Q: What does HSE give for Nb2Rh4ZnHg (Cmmm)?
A: The energy of formation is -0.57 eV/atom.

Task: estimate the GGA-PBEsol result for Ta2Ru (I4/mmm).
Answer: elastic Debye temperature 296.7 K

Task: estimate the MACE-MPA-0 (machine-learned potential) result for MoPd4 (R-3m).
Answer: energy of formation -0.04 eV/atom

Task: estimate the r²SCAN result for K2HgSiS2Se2 (C2).
Answer: mean distance from the K site to its 4 nearest neighbours 3.274 Å

Q: What does rVV10 give for GaCl2Br (C2/m) (P = 6 GPa)?
A: The volume is 23.8 Å³/atom.

Q: What does GGA-PBEsol give for Mg2SeTe (P3m1) (remark: without LO-TO splitting)?
A: The top optical phonon is 291 cm-1.

Task: estimate the r²SCAN result for theta-Al2O3 (P = 1.5 GPa).
Answer: volume 9.3 Å³/atom
Experimentally, Al2O3 (C2/m) at ambient pressure has a volume of 9.37 Å³/atom (diffraction).

Q: What does r²SCAN give for TaNbCu3Al3 (P4mm) (remark: without LO-TO splitting)?
A: The top optical phonon is 351 cm-1.

Task: estimate the LDA result for chalcopyrite AgInSe2 (remark: doubtful: it includes the strain energy of another functional's geometry).
Answer: energy of formation -0.33 eV/atom
Measurements on it find a formation enthalpy of -241.8 kJ/mol.

Q: What does LDA give for Cs2O8IBr (I-4m2)?
A: The energy of formation is -0.87 eV/atom.

Task: estimate the HSE result for antifluorite Li2O (under uniaxial strain of +4.5% in the [001] direction, other dimensions fixed).
Answer: computed smallest direct gap 6.786 eV, energy relative to the unstrained cell 10.63 meV/atom and uniaxial stress, positive in tension 9.360 GPa

Q: What does r²SCAN give for CsCuSe (Cmcm) ([100] axis strained uniaxially by +1.2%) (remark: without LO-TO splitting)?
A: The top optical phonon is 332 cm-1.

Q: What does HSE give for RbAlBr6 (P1) (remark: without LO-TO splitting)?
A: The top optical phonon is 408 cm-1.

Q: What does r²SCAN give for Fe2AlSi (P4/mmm) (remark: without LO-TO splitting)?
A: The top optical phonon is 383 cm-1.

Task: estimate the PET-OMat-S (machine-learned potential) result for RbAgH3 (I4/mmm).
Answer: energy of formation 0.00 eV/atom

Q: What does rVV10 give for Sr2TeI2 (P-3m1) (ε_biax = +2% in the (0001) plane) (remark: without LO-TO splitting)?
A: The top optical phonon is 142 cm-1.

Q: What does r²SCAN give for rock-salt ScSe (Fm-3m) (ε_biax = +2% in the (001) plane)?
A: The lowest optical phonon at the zone centre (negative if imaginary) is 206.7 cm⁻¹.

Q: What does HSE give for Sc2O (P4/nmm)?
A: The computed band gap is 0.00 eV.

Task: estimate the GGA-PBEsol result for AlGa2AsO7 (Cm).
Answer: computed smallest direct gap 3.087 eV

Q: What does HSE12s+SOC give for PdZn3N (Pm-3m)?
A: The volume is 13.6 Å³/atom.

Q: What does optB88-vdW give for Ba2Sr2Mg4Si3Ge (I4mm) (remark: doubtful: it includes the strain energy of another functional's geometry)?
A: The energy of mixing from BaSrMg2Si2 and BaSrMg2Ge2 in the P4mm structure is -1.085 meV/atom.

Task: estimate the PET-OMat-S (machine-learned potential) result for Pb3Si2 (R-3m).
Answer: elastic constant C44 11.61 GPa, Poisson's ratio (Hill average) 0.338, longitudinal speed of sound in a polycrystal 2.889 km/s, transverse speed of sound in a polycrystal 1.429 km/s and elastic Debye temperature 148.7 K

Task: estimate the MACE-MPA-0 (machine-learned potential) result for BeCa3O4 (I-42m) (remark: doubtful: it relaxed to a cell whose proportions differ from the given one's by over 8%).
Answer: elastic constant C11 193.1 GPa, elastic constant C12 62.49 GPa, elastic constant C13 80.29 GPa, elastic constant C33 54.24 GPa and elastic constant C44 42.68 GPa

Q: What does MACE-MPA-0 (machine-learned potential) give for InNbO3 (P4mm) (remark: doubtful: it relaxed to a cell whose proportions differ from the given one's by over 8%)?
A: The volume is 16.1 Å³/atom.

Task: estimate the r2SCAN+D3(BJ) result for Ga4Al4TeSe7 (P3m1) (+1% uniaxial strain along [11-20]).
Answer: mean transverse strain -0.233 %

Task: estimate the HSE result for MgSnZn2Te4 (I-4).
Answer: mean electron mass 0.44 m_e

Task: estimate the SCAN result for IrPt2Zn (P4/mmm).
Answer: energy of formation -0.20 eV/atom

Q: What does mBEEF give for CdGa2O4 (P-42m)?
A: The energy of formation is -1.79 eV/atom.
In experiments on CdGa2O4 (cubic), the formation enthalpy is -1355.6 kJ/mol, or -2.0071 eV/atom (298 K).

Task: estimate the rVV10 result for Ta2Si (P-3m1).
Answer: density of states within about 0.2 eV of the Fermi level 0.417 states/eV per atom and mean Fermi velocity 4.646 10⁵ m/s

Q: What does AM05 give for BaGa4Ge3 (P4/mmm)?
A: The volume is 21.3 Å³/atom.

Task: estimate the r2SCAN+SOC result for LaAgTe (P4/nmm).
Answer: volume 29.7 Å³/atom

Q: What does rMS-RPBEl give for BAl3N2As2 (P3m1)?
A: The computed band gap is 0.00 eV.